crystal	symmetry	system	functional	remark	volume [Å³/atom]	measured
Ce2O2Cl5	Cmmm	(010) biaxial strain, ε = -0.75%	MS0	-	26.7	-
Ag3Cu4	I4/mmm	(001) biaxial strain, ε = -3%	DFT-PBEsol	-	13.5	-
Ag7Cu	Fmmm	-	GFN1-xTB (tight binding)	-	18.4	-
PbHgSe2	C2/m	-	DFT-PBEsol	-	25.4	-
CdLaAu2Zn2	P-3m1	-	DFT-PBEsol	-	20.1	-
Ti5Co4Al	P4/mmm	-	DFT-PBEsol	-	13.3	-
Hf2Sn3S2Se8	P3m1	-	r²SCAN+D3(BJ)	-	25.2	-
Pt2NiZn	Pmmm	FM spin arrangement	r²SCAN-L	-	14.0	-
C2N2Se3	Pnma	at 3 GPa	r²SCAN+D4	-	18.3	C2N2Se3 (Pnma) at ambient pressure: volume = 21.32 Å³/atom (125 K, diffraction)
Ti5TaRu6	Cmmm	(100) biaxial strain, ε = -3%	PET-OMat-S (machine-learned potential)	-	14.3	-
Au2AgCu2Zn2	C2/m	-	DFT-PBEsol	-	14.3	-
LiCdBr3	C2/m	-	PET-MAD-S 1.6+D3(BJ) (machine-learned potential)	-	28.8	-
TaPt7	Fm-3m	-	GFN1-xTB (tight binding)	-	16.7	-
Sc4NiPt3Cu4Sn4	P-43m	-	PET-OMat-S (machine-learned potential)	-	16.9	-
FrRb2TaTe4	I-42m	ordered I222 structure	PET-MAD-S 1.6 (machine-learned potential)	-	46.0	-
TiVN2	C2/m	uniaxial strain ε = +0.75% along [001]	GFN1-xTB (tight binding)	-	8.3	-
C11H6ClO3P	P-1	at 4.5 GPa	rVV10	-	9.3	C11H6ClO3P (P-1) at ambient pressure: volume = 11.48 Å³/atom (143 K, diffraction)
Sc5SeTe4	R-3m	-	DFT-PBEsol	-	23.5	-
Bi (elemental bismuth)	Pnma	at 4 GPa	PET-OMAD-S (machine-learned potential)	-	30.3	Bi (R-3m) at ambient pressure: volume = 34.99 Å³/atom (4 K, diffraction)
CaBi2O6	P-31m	(10-10) biaxial strain, ε = +0.5%	DFT-HSE06	-	14.8	-
LaRuAuGa2	P4/nmm	-	DFT-r2SCAN	-	20.0	-
ordered GaSe0.5S0.5	Cm	-	rev-vdW-DF2	doubtful: it relaxed to a cell whose proportions differ from the given one's by over 8%	23.1	-
Nb2MnSe4	C2/m	(110)-layered antiferromagnetic order	DFT-PBEsol	-	19.0	-
C5H16N2O10P2	P-1	at 1 GPa	CHGNet 0.3.0+D3(BJ) (machine-learned potential)	-	8.2	C5H16N2O10P2 (P-1) at ambient pressure: volume = 8.76 Å³/atom (193 K, diffraction)
Re3Ir	Pm-3m	(001) biaxial strain, ε = +1%	SCAN	-	14.2	-
Zn3S2Se	P-4m2	-	PET-OMat-S+D3(BJ) (machine-learned potential)	-	20.5	-
Sn2ZnO2Cl2	C2/m	-	SevenNet-l3i5 (machine-learned potential)	-	21.0	-
C4H12I4N2	P-1	at 3 GPa	DFT-PBEsol	-	12.1	C4H12I4N2 (P-1) at ambient pressure: volume = 14.74 Å³/atom (295 K, diffraction)
CaAs	Fm-3m	-	DFT (LDA)	-	25.0	CaAs (P-62m): volume = 26.39 Å³/atom (diffraction)
Ti3MoAl2	P4/mmm	at 2 GPa	PET-MAD-S 1.6 (machine-learned potential)	-	15.8	-
Cu10AlPt	P-62m	-	revTPSS	-	11.9	-
MnPd5As	P4/mmm	spins parallel	rev-vdW-DF2	-	15.5	-